Calculated properties

Q: What does GLLB-SC give for tetragonal Rb2HfIBr5 in I4mm, No. 107 (+0.75% shear, axes [110] and [001])?
A: The computed minimum direct band gap is 4.497 eV.

Q: What does GGA-PBEsol give for tetragonal KNa2CuO2 in I4/mmm, No. 139?
A: The computed minimum direct band gap is 2.148 eV.

Task: estimate the HSE result for rhombohedral Ga2Al5P4As3 in R3m, No. 160 (in the Ga2Al5P4Sb3 lattice).
Answer: computed electronic band gap 1.57 eV

Task: estimate the TPSSh result for monoclinic HgZnCdSe3 in Cc, No. 9 (uniaxial strain ε = -1% along [010]).
Answer: computed minimum direct band gap 0.969 eV

Q: What does WC give for monoclinic Cu3YAl2O6 in C2/m, No. 12?
A: The electron effective mass m* is 0.65 m_0.

Task: estimate the r²SCAN result for antifluorite magnesium silicide (+3% isotropic strain within the (110) plane).
Answer: cell volume per atom 22.3 Å³/atom
Experimentally, unstrained Mg2Si (Fm-3m) has a volume of 21.34 Å³/atom (diffraction).

Task: estimate the GGA-PBEsol result for monoclinic RuW2N3 in Cm, No. 8.
Answer: aggregate compressional wave velocity V_P 6.135 km/s, transverse sound velocity v_t of the polycrystalline aggregate 3.249 km/s and θ_D^el 493.9 K

Q: What does MACE-MPA-0 (machine-learned potential) give for Li3LuSc2Te6 in P-31m?
A: The G_Hill is 22.36 GPa, the isotropic Young's modulus in the Voigt–Reuss–Hill (VRH) scheme is 55.29 GPa, the highest phonon frequency at q = 0 for the cell used in the calculation is 272.5 1/cm, the energy of mixing ΔE_mix (reference states: LiLuTe2 and LiScTe2, both in space group P-3m1) is 1.545 meV per atom, the ν_VRH is 0.236 and the aggregate compressional wave velocity V_P is 3.436 km/s.

Task: estimate the r²SCAN result for monoclinic KCN (potassium cyanide) in Cc, No. 9.
Answer: cell volume per atom 22.8 Å³/atom

Task: estimate the GFN1-xTB (tight binding) result for Al3PAs2 in P3m1.
Answer: C44 26.40 GPa, ν_VRH 0.303, calculated Vickers hardness (empirical relation) 4.689 GPa, aggregate compressional wave velocity V_P 5.708 km/s, transverse sound velocity v_t of the polycrystalline aggregate 3.037 km/s and θ_D^el 363.2 K

Q: What does r²SCAN give for TaNbFe in Imma?
A: The density of states within about 0.2 eV of the Fermi energy is 0.929 states/eV per atom.

Task: estimate the PET-MAD-S 1.6+D3(BJ) (machine-learned potential) result for orthorhombic ordered In0.4Ga0.2Al0.4Sb in Imm2, No. 44.
Answer: formation energy from the elements -0.20 eV/atom

Q: What does r²SCAN give for monoclinic Rb2Li2ThO4 in C2/m, No. 12?
A: The cell volume per atom is 16.1 Å³/atom.

Task: estimate the r²SCAN result for La2TiNbGe2 in P-4m2.
Answer: density 6.566 g/cm³, avg. NN distance r_NN 2.860 Å, lattice parameter a 4.104 Å, lattice parameter c 8.467 Å and La-site bond length averaged over the 9 nearest neighbours 3.362 Å

Q: What does PET-OMAD-S (machine-learned potential) give for orthorhombic Hf4In in Immm, No. 71?
A: The highest phonon frequency at q = 0 for the cell used in the calculation is 153.9 1/cm.

Q: What does HSE give for tetragonal Sr2SnAgN in P4/mmm, No. 123?
A: The density of states within about 0.2 eV of the Fermi energy is 0.496 states/eV per atom, the G_Hill is 29.93 GPa, the isotropic Young's modulus in the Voigt–Reuss–Hill (VRH) scheme is 74.80 GPa, the C11 is 95.95 GPa, the C12 is 12.54 GPa and the C13 is 31.48 GPa.